Calculated properties

WMnI$_{6}$ [R-3] by r2SCAN+U+rVV10 => density 6.11 g/cm³, states at Fermi level 0.291 per eV per atom
YKS$_{2}$ [R-3m] by HSE06 => calculated band gap 3.29 eV [experiment: YKS2 (R-3m): band gap = 4.01 eV (doped, band edge in photoluminescence excitation)]
CrCa$_{2}$SbO$_{6}$ [P-31c] by r2SCAN+U => net magnetic moment 0.00 μB per atom [experiment: CrCa2SbO6 (P21/c): saturation moment per atom = 0.236 μB (powder, 5 K, magnetometry)]
L21 SnHfNi$_{2}$ by r2SCAN => volume 15.1 Å³ per atom [experiment: volume = 15.19 Å³/atom (diffraction)]
ThZr2SbO4 [P4/mmm] by r2SCAN => density 8.04 g/cm³, cohesive energy 6.99 eV/atom, states at Fermi level 0.148 per eV per atom
Si$_{2}$BON$_{3}$ [Ima2] by r2SCAN => net magnetic moment 0.00 μB per atom
potassium tetrafluoropalladate(II) [P4/mmm] by r2SCAN => density 3.40 g/cm³, energy above competing phases -36 meV/atom, cohesive energy 3.72 eV/atom
MnF4 [Cmce] by r2SCAN+rVV10 => calculated least direct gap 1.48 eV
Eu$_{2}$Si$_{4}$N$_{7}$ [F-43m] by PBE => net magnetic moment 1.00 μB per atom
IrOsFe [Amm2] by r2SCAN => volume 13.4 Å³ per atom
LuTaO4 [I41/a] by HSE06+D3 => formation energy -3.37 eV per atom
BiSrO$_{2}$Cl [Cmmm] by r2SCAN => net magnetic moment 0.00 μB per atom
BaRh2Ga [P63/mmc] by r2SCAN+rVV10 => net magnetic moment 0.00 μB per atom
MnBe$_{3}$N$_{3}$ [C222$_{1}$] by r2SCAN => formation energy -0.88 eV per atom
BeAl2S4 [I-42m] by PBE => net magnetic moment 0.00 μB per atom
CdAs [P2$_{1}$/c] by r2SCAN+rVV10 => density 6.25 g/cm³, cohesive energy 2.31 eV/atom, states at Fermi level 0.007 per eV per atom [experiment: CdAs (orthorhombic, Pbca): density = 6.63 g/cm³]